DFT results

With DFT-r2SCAN, we obtain for Bi2MgTiO6 (P21/c) a volume per atom of 12.1 Å^3/atom.
With r²SCAN+rVV10, we obtain for SrPd2Zn3 (P6/mmm) a volume per atom of 18.1 Å^3/atom.
Experimentally, Nb3As (P42/n) has a volume of 17.22 Å³/atom (diffraction). With DFT-r2SCAN, we obtain for Nb3As (P42/n) a volume per atom of 17.4 Å^3/atom.
Experiment gives La2ZnRhO6 (P21/c) a volume of 12.50 Å³/atom (diffraction). Calculations on double perovskite La2ZnRhO6 with DFT-r2SCAN yield a volume per atom of 12.5 Å^3/atom.
With DFT-r2SCAN, we obtain for normal spinel MnGa2O4 a volume per atom of 10.7 Å^3/atom.
In the lab, Ba4Sb2O (I4/mmm) shows a volume of 33.55 Å³/atom (diffraction). Calculations on Ba4Sb2O (I4mm) with r²SCAN+rVV10 yield a volume per atom of 36.0 Å^3/atom.
Calculations on CaZrGeO5 (P-1) with DFT-r2SCAN yield a volume per atom of 13.3 Å^3/atom.
With r²SCAN+rVV10, we obtain for Ca2Al3Ge (R-3m) a volume per atom of 20.5 Å^3/atom.